We ran HSE06 hybrid DFT on YScO4 (Cm, #8) and found that its theoretical direct band gap is 5.599 eV. We ran DFT (PBEsol) on B2Al4As5P (P3m1, #156) and found that its elastic Debye temperature θD is 436.6 K. We ran MACE-MPA-0 (machine-learned potential) on V2PdPtGe2 (Pmc21, #26) (remark: not the ground state; without LO-TO splitting) and found that its highest phonon wavenumber at q = 0 (without LO–TO splitting) is 243 cm⁻¹. When Mg4ZnSeTe4 (R3m) is calculated with AM05, the theoretical bandgap is 1.7 eV. When NaInHfF6 (P312, #149) (under biaxial strain of +2% in the (10-10) plane) is calculated with LC-ωPBE, the theoretical direct band gap is 10.67 eV. When In4Pd6SnPb (C2/m, #12) is calculated with PET-OMat-S (machine-learned potential), the bulk modulus K is 94 GPa. When Ca4ZnPb2 (R-3m, #166) is calculated with PET-MAD-S 1.6 (machine-learned potential), the bulk modulus K is 32 GPa. We ran DFT (PBEsol) on Zr2TaMn3 (P4/mmm) (remark: doubtful) and found that its electron spin polarization in an energy window around EF is -27.43 %. We ran r2SCAN meta-GGA on pyrochlore Y2V2O7 and found that its cell volume per atom is 11 A^3/atom. We ran SevenNet-0 (machine-learned potential) on CoNi5 (P-62m) and found that its Hill shear modulus is 83.21 GPa, its modulus of elasticity (Hill average) is 221.8 GPa, its elastic stiffness constant C11 is 343.3 GPa, its elastic stiffness constant C12 is 182.5 GPa, its elastic stiffness constant C13 is 136.1 GPa and its elastic stiffness constant C33 is 391.8 GPa. When Ga4AlBAs6 (P3m1, #156) (under biaxial strain of -1% in the (11-20) plane) is calculated with SevenNet-0 (machine-learned potential), the E_strained − E_unstrained is 1.567 meV/atom and the mean biaxial stress (tension positive) is -1.170 GPa. When Cs2PtF6 (Fm-3m, #225) is calculated with DFT (PBEsol) (remark: doubtful; without LO-TO splitting), the highest phonon wavenumber at q = 0 (without LO–TO splitting) is 575 cm⁻¹. When Cs2PtF6 (P-3m1) is measured, the highest zone-centre phonon is 590.7 cm⁻¹ (low-temperature Raman). We ran PBEsol+SOC on HgMnTe2 (P3m1, #156) (remark: not the ground state) and found that its electronic density of states near the Fermi level (within about 0.2 eV) is 0.193 states/eV per atom, its maximum site-projected spin moment is 4.209 μB and its magnitude of the largest atomic orbital magnetic moment is 0.029 μB. When MgPt5Pd2 (I4/mmm, #139) is calculated with LDA+SOC, the formation enthalpy is -0.3 eV atom⁻¹. When Au2Ni2In2BiSb (Pm, #6) is calculated with r2SCAN meta-GGA, the ρ is 10.80 g/cm^3, the average nearest-neighbor distance ⟨dNN⟩ is 2.643 Å, the lattice constant a is 5.294 Å, the lattice constant b is 4.149 Å, the lattice constant c is 7.504 Å and the ∠(a, c) of the conventional cell is 91.83 °. When Co2PdNi2 (C2/m, #12) is calculated with DFT (PBEsol), the lattice constant a is 8.311 Å, the lattice constant b is 2.538 Å, the lattice constant c is 6.193 Å, the ρ is 10.02 g/cm^3, the average nearest-neighbor distance ⟨dNN⟩ is 2.429 Å and the ∠(a, c) of the conventional cell is 119.9 °.